* LaYCr2O6 [R3, no. 146], at 5 GPa: PET-OMat-S (machine-learned potential) V/N 11.6 Å^3/atom
* C11b TaNi2, (100) biaxial strain, ε = +2.25%: GGA-PBE cell parameter along the c axis 8.069 angstrom, theoretical density 12.29 g cm⁻³, ⟨dNN⟩ 2.608 angstrom, minimum first-shell distance around Ta 2.608 angstrom, longest Ta–X distance (X = first-shell neighbor) 2.694 angstrom, lattice strain perpendicular to the (100) planes -3.068 %; vs observed: unstrained TaNi2 (I4/mmm): a = 3.154, c = 7.905 Å (diffraction)